When Ge<sub>2</sub>AlTaO<sub>6</sub> (space group R-3) is calculated with rev-vdW-DF2, the volume is 14.2 Å³/atom.
We ran DFT-PBEsol on γ-copper(I) iodide and found that its volume is 26.7 Å³/atom. Measurements on CuI (F-43m) find a volume of 29.08 Å³/atom (diffraction).
We ran DFT-PBEsol on Zn<sub>3</sub>Au<sub>4</sub>Zr<sub>2</sub> (space group C2/m) and found that its volume is 17.1 Å³/atom.
We ran DFT-HSE06 on lanthanum tantalate (LaTaO<sub>4</sub>) (space group Pbca) (+2.4% isotropic strain within the (001) plane) and found that its volume is 14.2 Å³/atom. When unstrained LaTaO4 (Pbca) is measured, the volume is 13.66 Å³/atom (diffraction).
We ran PET-OMat-S (machine-learned potential) on PdNiV (space group Pmmn) and found that its volume is 13.0 Å³/atom.
We ran PET-OMAD-S (machine-learned potential) on Os<sub>3</sub>Mo (space group Pmmn) and found that its volume is 14.2 Å³/atom.
When wurtzite HgS (space group P63mc) is calculated with BLYP, the volume is 29.1 Å³/atom. When HgS (F-43m) is measured, the volume is 25.05 Å³/atom (diffraction).
When NiAu2In2 (space group P-3m1) is calculated with DFT-r2SCAN, the volume is 19.4 Å³/atom.
When ordered Mg<sub>2</sub>Si<sub>0.5</sub>Ge<sub>0.5</sub>O<sub>4</sub> (space group F-43m) (+1.5% isotropic strain within the (001) plane) is calculated with DFT-HSE06, the volume is 9.9 Å³/atom.
When SrGaSiH (space group P3m1) (+2.4% biaxial strain in the (10-10) plane) is calculated with SOGGA, the volume is 18.5 Å³/atom. As measured, unstrained SrGaSiH (P3m1) has a volume of 19.00 Å³/atom (diffraction).
We ran PET-OMat-S (machine-learned potential) on Sb4MnSe8 (space group R-3m) and found that its volume is 26.5 Å³/atom.
When SnH<sub>2</sub>Br<sub>2</sub> (space group C2/c) is calculated with HSE06+D3, the volume is 25.5 Å³/atom.